| Compound | Space group | System | measured | Theory | Remark | Result |
|---|---|---|---|---|---|---|
| ScGeBiTe4 | - | sheet, +1.5% biaxial strain in its plane | - | HSEsol | - | computed direct band gap 1.180 eV; hole eff. mass (directional harmonic avg.) 0.505 mₑ |
| ordered FeAl1.5Ga0.5 | Fd-3m | using the Fe2Al3Si cell parameters | - | HISS | - | computed band gap 0.00 eV |
| Mg2Zn2STe3 | R3m | - | - | DFT-HSE06 | - | length of lattice vector a 4.317 Å; c lattice constant 42.77 Å; theoretical density 4.287 g cm⁻³; mean nearest-neighbor separation 2.594 Å |
| YRhC | P42/mmc | on the lattice of YCoC | - | PET-OMat-S (machine-learned potential) | - | single-crystal elastic constant C44 41.40 GPa; ν_VRH 0.377; polycrystalline longitudinal elastic wave velocity vl 6.101 km s⁻¹; polycrystalline shear wave velocity 2.709 km s⁻¹; elastic-constant Debye temperature TD 368.1 K |
| C6H4ClNO2 | P-1 | at 3 GPa | C6H4ClNO2 (P-1) at ambient pressure: volume = 11.01 Å³/atom (90 K, diffraction) | HSE06+D3 | - | cell volume per atom 9.6 Å3/atom |
| inverse Heusler Mn2CoGe | - | - | - | DFT-PBEsol | doubtful | local orbital moment on the most magnetic species 0.018 μ_B |
| ZrTa3Sn2 | Fmm2 | - | - | DFT-r2SCAN | - | theoretical density 11.86 g cm⁻³; mean nearest-neighbor separation 2.774 Å; length of lattice vector a 5.676 Å; b-axis length 9.529 Å; c lattice constant 9.027 Å; mean Sn-site bond distance (CN = 10) 2.875 Å |
| MnPd | P4/mmm | at 12 GPa | - | PBEsol+SOC | not the ground state; doubtful: the average over energy may be far from the value at the Fermi level itself, and can even change the other way | near-Fermi-level density of states (DOS, window half-width ≈ 0.2 eV) 0.532 states/eV per atom |
| Pb2TiTaO6 | P4/mmm | - | - | MACE-MPA-0 (machine-learned potential) | without LO-TO splitting | highest-frequency Γ mode without LO–TO splitting 541 cm-1 |
| NiCuAl4 | C2/m | - | - | DFT-HSE06 | - | computed band gap 0.00 eV |
| SrCuGa | P63/mmc | - | - | vdW-DF-C09 | - | lowest q = 0 optical phonon frequency ν_opt (minus sign if imaginary) 82.95 cm-1 |
| C6H14Cl2N2O2Zn | P-1 | under an applied pressure of 6 GPa | C6H14Cl2N2O2Zn (P-1) at ambient pressure: volume = 11.14 Å³/atom (150 K, diffraction) | rVV10 | - | cell volume per atom 8.3 Å3/atom |
| CoRh | P4/nmm | - | - | DFT (LDA) | - | bulk modulus 279 GPa |
| CBrAs | R3m | (0001) biaxial strain, ε = -1.5% | - | GLLB-SC | - | hole eff. mass (directional harmonic avg.) 1.436 mₑ |
| Ni7PtSn8 | P-3m1 | ε_[1-100] = -1.5%, uniaxial | - | DFT-HSE06 | - | computed band gap 0.00 eV |
| Mo3Pt5 | Pmm2 | - | - | WC | doubtful: it includes the strain energy of another functional's geometry | formation energy from the elements -0.24 eV/atom |